optB86b-vdW run on zirconium digermanide [P6222] finished: calculated band gap = 0.0 eV [experimental value: ZrGe2 (oC12 (ZrSi2), Cmcm): band gap = 0 eV (a metal, no gap)]
optPBE-vdW run on Tl2PdF6 [Fm-3m], (110)-oriented surface, 12.1 Å thick layer finished: calculated band gap = 2.0 eV
HISS run on ScYO4 [Cm], (010)-oriented surface, 8.9 Å thick layer finished: calculated band gap = 4.6 eV
GGA-PBEsol run on LiMoOsAl [F-43m], (110) surface, 10.6 Å film finished: calculated band gap = 0.0 eV
rVV10 run on MoNbSe4 [C2/m], two-dimensional crystal, 2-layer stack finished: calculated band gap = 0.0 eV
v2-sregTM run on Ru3Ta [P63/mmc], (0001)-oriented surface, 8.7 Å thick layer finished: calculated band gap = 0.0 eV
rMGGAC run on GaAl4P2As3 [R3m], (11-20) surface, 7.9 Å film finished: calculated band gap = 1.9 eV
HSE run on orthorhombic perovskite lanthanum yttriate, (001)-oriented surface, 5.8 Å thick layer finished: calculated band gap = 4.3 eV
HSE run on In3Pd2PtY3 [P-62m], (10-10)-oriented surface, 13.1 Å thick layer finished: calculated band gap = 0.0 eV
HISS run on CuLa3 [Pnma], (100)-oriented surface, 7.0 Å thick layer finished: calculated band gap = 0.0 eV
HISS run on RhNaRb2F6 [Fm-3m] finished: calculated band gap = 5.9 eV
HSE run on Al8Au [I4/mmm], (110)-oriented surface, 12.0 Å thick layer finished: calculated band gap = 0.0 eV
BEEF-vdW run on Ti2As [I4/mmm], (001)-oriented surface, 14.1 Å thick layer finished: calculated band gap = 0.0 eV
r2SCAN+SOC run on In2NAs [Pmc21], (110)-oriented surface, 6.7 Å thick layer finished: calculated band gap = 1.0 eV
optPBE-vdW run on SnCu2LaSb, (110) slab, ~9 Å slab cut parallel to {100} of the tetragonal parent structure, with Zn occupying the outermost Cu sites finished: calculated band gap = 0.0 eV
GGA-PBEsol run on Mo2CrWZr2 [C2/m] finished: calculated band gap = 0.0 eV
HSE run on CrCu2Cs2Te4 [C2/m] finished: calculated band gap = 0.0 eV
HSE run on CdLi2SiTe4 [I-42m] finished: calculated band gap = 2.1 eV
r2SCAN+rVV10 run on orthorhombic tungsten(IV) telluride, two-dimensional crystal, 2-layer stack finished: calculated band gap = 0.0 eV [experimental value: WTe2 (1T' monolayer, Pmn21): band gap = 0.06 eV (monolayer, film, ARPES)]
HSE run on GaAlIn8P6Sb4 [C2] finished: calculated band gap = 0.6 eV
HISS run on SnFr2I4 [I4/mmm], (100)-oriented surface, 15.3 Å thick layer finished: calculated band gap = 1.9 eV
HSE run on Al2Ru3W, (110) slab, film thickness ~8 Å, {110}-oriented with respect to the parent cubic axes finished: calculated band gap = 0.0 eV
HSE06+D3(BJ) run on HfSnS2Te2 [P2/m], sheet, 1 layer finished: calculated band gap = 0.0 eV
GGA-PBEsol run on Ag4NiSc5, (110) slab, slab thickness of about 9 Å, indexed in the ordered cell, Ag atoms nearest the surface replaced with Cu finished: calculated band gap = 0.0 eV